Computed values

Compound; Space group; System; Theory; Remark; Result; experimental value
Pr2Sn2O7; Fd-3m; (211) surface; band alignment in G0W0 (on r2SCAN's bands); "a learned potential puts a cut that couldn't be used 0.40 J/m² lower; 4f levels left out"; "ionisation energy of the most stable surface (G₀W₀) 7.53 eV; E_vac − E_CBM (G_0W_0) 2.55 eV"; -
CuAlTe2; I-42d; -; r2SCANh; -; "theoretical direct gap E_g^dir 2.29 eV; theoretical band-gap energy (incl. SOC) 2.12 eV; ρ 5.25 g/cm3; energy above the lowest-energy combination of other phases -58 meV per atom"; band gap = 2.06 eV, band gap = 2.06 eV (approximate), density = 5.5 g/cm³ (chalcopyrite)
Gd2S3-type Y2O3; -; -; DFT (r2SCAN); without LO-TO splitting; top zone-centre optical mode 598 1/cm; Y2O3 (Ia-3): highest zone-centre phonon = 592 cm⁻¹ (powder, Raman)
ZrSeCl; Pmmn, No. 59; anion: Se; r2SCAN+rVV10; -; reaction energy for hydrolysis to H2Se -0.56 eV per H₂O; -
Ag2Te2Se; R-3m, No. 166; (10-1) slab; r2SCAN+rVV10; -; workfunction 4.96 eV; -
Ho2TeS2; Immm; -; r2SCAN, harmonic; -; "r2SCAN frequency of the lowest optical mode at Γ (negative values denote imaginary frequencies) 39 1/cm; highest optical phonon frequency at the Gamma point calculated with r2SCAN without LO/TO splitting 311 1/cm; minimum r2SCAN phonon frequency at cell-doubling zone-boundary points (negative if imaginary) 23 1/cm; softest unstable phonon frequency calculated with the r2SCAN functional (negative, or 0 if there is none) 0 1/cm; maximum phonon frequency (r2SCAN) 341 1/cm; avg. phonon freq. (DFT, r2SCAN) 156 1/cm"; -
La3InTe6; Pnnm, No. 58; (010) slab; the study of adsorption in HSE06 (starting from r2SCAN+rVV10's structures); -; S adsorption energy (HSE06) -0.84 eV; -
SbAsS3; Pnma, No. 62; -; r2SCAN+rVV10; -; "ρ 4.11 g/cm3; energy above the lowest-energy combination of other phases 36 meV per atom; E_coh per atom 3.23 eV/atom"; SbAsS3 (getchellite, P21/c): density = 4.02 g/cm³ (from X-ray cell)
BiSb3Te6; R3m, No. 160; -; G₀W₀@r2SCAN; -; theoretical G0W0 band gap 0.56 eV; BiSb3Te6 (alloy, R-3m): band gap = 0.17 eV (FTIR absorption edge)
Rb2Mo(O2)4; P21/c, No. 14; -; r2SCAN+rVV10, averaged at 300 K; -; average hole effective mass 21.48 m₀; -
AgCuHgGeTe4; I-4, No. 82; -; DFT (r2SCAN); -; formation enthalpy -0.14 eV/atom; -
Ru3Rh; Pmmn, No. 59; -; DFT (r2SCAN); -; "ρ 12.45 g/cm3; energy above the lowest-energy combination of other phases 7 meV per atom; E_coh per atom 6.08 eV/atom; DOS at the Fermi level 0.88 per eV per atom"; -
Ca3MoO6; R-3, No. 148; -; r2SCAN+rVV10; -; "ρ 3.79 g/cm3; energy above the lowest-energy combination of other phases 5 meV per atom; E_coh per atom 5.96 eV/atom"; -
Sc4In3Al; P4/mmm; -; DFT (r2SCAN); -; theoretical bandgap 0.00 eV; -
SrGeTeO6; P312, No. 149; (11-22) slab; DFT (r2SCAN); -; r2SCAN E_ads(H2, molecular) -0.11 eV; -
Sb3TeSe6; P21/m, No. 11; (10-1) slab; r2SCAN+rVV10; perhaps lowered by a distortion; specific surface energy 0.28 J/m2; -
FeSb2; Pnnm, No. 58; -; DFT (r2SCAN); -; average volume per atom 21.1 Å³/atom; volume = 20.32 Å³/atom (diffraction)
Sr15ZnCo8Nb8O48; P1; (011) surface, no spin; r2SCAN+U; -; specific surface energy 1.31 J/m2; -
Ni3(O2)4; R-3; pH: 7; a Pourbaix diagram (r2SCAN, with tabulated energies of ions and oxides); -; "Gibbs free energy relative to the stable Pourbaix phases at 1.23 V and pH 7 0.31 eV/atom; fraction of non-O, non-H atoms dissolved or released as gas at pH 7 and 1.23 V 100 %; PBR based on oxygen-containing solid products (pH 7, 1.23 V) 0.0"; -
MoSCl; F-43m, No. 216; -; r2SCAN+rVV10; -; average volume per atom 19.0 Å³/atom; -
cubic BP; -; -; the study of doping limits (r2SCAN, against HSE06's band edges); -; "p-type doping limit above the VBM -0.94 eV; n-type pinning energy below the CBM -1.01 eV"; -
CePdAs; P63/mmc, No. 194; -; r2SCAN+rVV10; -; average volume per atom 21.4 Å³/atom; -
YIrO4; P2/c, No. 13; -; DFT (r2SCAN); -; B_0 143 GPa; -
CoNiGa2; Fm-3m, No. 225; -; DFT (r2SCAN); -; "ρ 8.94 g/cm3; energy above the lowest-energy combination of other phases 33 meV per atom; E_coh per atom 4.05 eV/atom; DOS at the Fermi level 0.23 per eV per atom"; -
Ca8La8Mn7Fe8HfO48; P1; -; r2SCAN+U; -; "maximum atomic magnetic moment μ_max 3.92 Bohr magnetons; saturation magnetization 0.77 T; energy advantage of parallel spin alignment over the best alternative arrangement 6 meV per magnetic atom"; -
Ho5V2O12; C2/m, No. 12; (11-2) slab; r2SCAN+rVV10; "about 0.3 eV less on a face of like energy; the crystal distorts in a learned potential; 4f levels left out"; "electron affinity at the semilocal level 4.45 eV; IE (semilocal DFT) 5.28 eV"; -
K3Nb(O2)4; I-42m, No. 121; -; hybrid DFT (HSE06); -; formation enthalpy -1.41 eV/atom; -
Sc5Al; Cmcm, No. 63; -; DFT (r2SCAN); -; "modulus of rigidity (G) 35 GPa; elastic modulus 89 GPa"; -
anatase TiO2; -; -; DFT (r2SCAN); -; B_0 199 GPa; bulk modulus = 183 GPa (anatase)
MgC2S2O6F6; R-3; -; the RPA on parting layers (on PBEsol's orbitals, with r2SCAN+rVV10's spacing and relaxation); -; exfoliation energy in the random phase approximation 4.0 meV Å⁻²; -
TaTe5; Cmcm; (010) surface; DFT (r2SCAN); -; workfunction 4.14 eV; -
In2HfS3; P21/m, No. 11; -; a calculation of effective masses (r2SCAN on HSE06's structure, without spin-orbit coupling); -; separation ΔE between the top valence band and the next lower band at the hole band edge 1.49 eV; -